Computed values

According to r2SCAN, K3P [P63/mmc] has a volume per atom of 34.5 Å³/atom. According to r2SCAN, CaMn2NP [#63] has a volume per atom of 13.6 Å³/atom. At the MACE-MPA-0 (machine-learned potential) level, ordered Hf0.5Ti0.5Au4Zn3 [#65] shows a volume per atom of 16.7 Å³/atom. At the r2SCAN level, Sc3RhGaAl2Ge2 [#38] shows a volume per atom of 17.3 Å³/atom. At the PBEsol level, Sc3Au2Zn4 [#12] shows a volume per atom of 17.1 Å³/atom. According to r2SCAN, RbAgO2 [Cmcm] has a volume per atom of 21.1 Å³/atom. At the MS0 level, TlGaSe2 [#140] shows a volume per atom of 27.0 Å³/atom. In experiments on it, the volume is 26.01 Å³/atom (diffraction). According to SOGGA, LaIrRhO6 [#149] (remark: not the ground state) has a volume per atom of 13.2 Å³/atom. According to PBEsol, In3P2Sb [Cm] has a volume per atom of 28.2 Å³/atom. At the MACE-MPA-0 (machine-learned potential) level, IrCo8 [#139] shows a volume per atom of 11.4 Å³/atom. At the PET-OMat-S (machine-learned potential) level, ordered Ba0.5Ca0.5 [#129] (remark: doubtful: it relaxed to a cell whose proportions differ from the given one's by over 8%) shows a volume per atom of 53.0 Å³/atom. According to PET-OMAD-S+D3(BJ) (machine-learned potential), Hg3Te2S [#5] has a volume per atom of 25.6 Å³/atom. According to LDA, YTaN2O [Ima2] has a volume per atom of 12.0 Å³/atom. According to r2SCAN, BaSrCuSi2O7 [#4] has a volume per atom of 14.5 Å³/atom. At the r2SCAN level, ZnSe [#36] shows a volume per atom of 22.8 Å³/atom. In experiments on ZnSe (F-43m), the volume is 22.76 Å³/atom (diffraction). According to PET-OMat-S (machine-learned potential), Ru5Co2 [#166] has a volume per atom of 13.1 Å³/atom. At the MS1 level, CaMgNbN3 [C2] shows a volume per atom of 14.1 Å³/atom. At the r2SCAN level, CoPd3Zn4 [#123] shows a volume per atom of 13.3 Å³/atom. At the r2SCAN level, MnFe2Ni3 [#38] (remark: doubtful) shows a volume per atom of 11.6 Å³/atom. At the PBEsol level, BaAgPb6 [P4/mmm] shows a volume per atom of 32.5 Å³/atom. According to PET-OMat-S (machine-learned potential), Li3AcP2 [#164] has a volume per atom of 19.0 Å³/atom. At the r2SCAN level, CoPdNi2 [#156] shows a volume per atom of 11.9 Å³/atom. According to MACE-MPA-0 (machine-learned potential), ordered Mg0.2Cd0.4Hg0.4S [#44] has a volume per atom of 26.0 Å³/atom. At the SevenNet-0 (machine-learned potential) level, Ca2AuCu4As3 [P-4m2] shows a volume per atom of 18.0 Å³/atom. At the r2SCAN level, CdAl4As4S [#8] shows a volume per atom of 23.3 Å³/atom. At the PBEsol level, Sn2GeSe3 [#156] shows a volume per atom of 24.7 Å³/atom. At the PBEsol level, PbSn5SeS5 [P1] shows a volume per atom of 24.4 Å³/atom. At the PET-MAD-S 1.6 (machine-learned potential) level, Sr3YPd4 [Cm] shows a volume per atom of 25.7 Å³/atom. At the MACE-MPA-0 (machine-learned potential) level, MoPd5Ag2 [#139] shows a volume per atom of 15.9 Å³/atom. At the MACE-MPA-0+D3(BJ) (machine-learned potential) level, AgGaP2Se5S [#1] shows a volume per atom of 22.9 Å³/atom. At the SevenNet-0 (machine-learned potential) level, HfTa3SiGe [#5] shows a volume per atom of 17.2 Å³/atom. At the r²SCAN+D3(BJ) level, Zr3TaSe8 [C2/m] shows a volume per atom of 24.5 Å³/atom.